DFT results

At the DFT-r2SCAN level, MgScAlO4 in Imma shows a largest normal-mode wavenumber at the simulation cell's Brillouin-zone center of 696.0 cm-1 and a ΔE_mix vs. Fd-3m MgAl2O4 and Fd-3m MgSc2O4 of 56.45 meV per atom. At the DFT-PBEsol level, NaPCO in R-3 shows a calculated band gap Eg of 2.87 eV. According to HSE06+D3, AgHS in Aem2 (+0.75% biaxial strain in the (100) plane) has a calculated band gap Eg of 3.00 eV. According to optB88-vdW, La4Zn4Ge2InSn in Imm2 (remark: doubtful: it includes the strain energy of another functional's geometry) has a formation energy from the elements of -0.59 eV atom⁻¹. According to DFT-HSE06, ordered LuCl1.5I1.5 in P-6 (remark: doubtful) has an electron effective mass of 0.74 m0. According to HSE06+BSE, BaSrCaMoO6 in F-43m has a lowest direct exciton binding energy of 1.134 eV. According to DFT-PBEsol, Be3Zn5S7Se in P3m1 has an electron effective mass of 0.23 m0. At the MACE-MPA-0 (machine-learned potential) level, K2HfNbO6 in Fm-3m shows a formation energy from the elements of -2.65 eV atom⁻¹. At the rVV10 level, Bi3InS6 in R3m shows a K0 of 39 GPa. At the DFT-r2SCAN level, epsilon-Ag3Sn in Pmmn shows an average volume per atom of 18.8 Å^3/atom. When it is measured, the volume is 18.49 Å³/atom (diffraction). At the evGW@r2SCAN level, CaO2 in C2/c (under biaxial strain of -4.5% in the (001) plane) shows a calculated smallest direct gap of 7.353 eV. At the MACE-MPA-0 (machine-learned potential) level, Lu4Ir2AgAuC2 in I4/mmm ([100]–[001] shear strain: +1.12%) shows an E_strain of 0.256 meV per atom and a σ_shear of 0.404 GPa. At the vdW-DF-C09 level, ZrCu2Zn in Fm-3m shows a N(E) within ~0.2 eV of EF of 0.326 states/eV per atom and a mean Fermi velocity ⟨vF⟩ of 5.637 10⁵ m/s. At the DFT-r2SCAN level, ordered GaAs0.5P0.5 in Cm shows an aggregate compressional wave velocity VP of 5.589 km/s, an isotropic aggregate VS of 3.290 km/s and an elastic-constant Debye temperature TD of 390.7 K. According to DFT-r2SCAN, YLu3Al4 in Im-3m has a formation energy from the elements of -0.43 eV atom⁻¹. At the DFT-PBEsol level, SnGeSeTe in R3m (under biaxial strain of -1.5% in the (0001) plane) shows an E_strain of 3.274 meV per atom and an average in-plane normal stress (+ tensile, − compressive) of -1.346 GPa.